At the r2SCAN meta-GGA level, FeRh$_4$Zn$_2$Si (space group P4/mmm) shows a σ$_{abs}$/V for a small spherical nanoparticle in water at λ = 400–700 nm of 11 μm²/μm³ and a σ$_{abs}$/V for a small spherical nanoparticle in water at λ = 700–1350 nm of 4.7 μm²/μm³. According to r²SCAN+U, Y$_4$MgV$_3$O$_{12}$ (space group P$\bar{1}$) has an E$_{form}$ of -3.33 eV per atom. At the r2SCAN meta-GGA level, VRuB$_2$ (space group Pmc2$_1$) shows a volume dependence of the magnetic moment, ∂ln m/∂ln V of 18.8 and a bulk modulus B of 276 GPa. In experiments on VO2 (P21/c), the refractive index is 2.59 and the electronic permittivity is 12 (295 K, infrared micro-transmission). According to r²SCAN+U shifted to the HSE06 gap, VO$_2$ (space group Pnma) has a zero-frequency electronic refractive index of 2.11, a clamped-ion dielectric permittivity ε(∞) of 4.47, an optical constant n at 589 nm of 2.30, a long-wavelength birefringence of 0.252, an optical anisotropy Δn (589 nm) of 0.412 and a direct optical absorption onset E$_{onset}$ at 1 μm⁻¹ of 2.53 eV.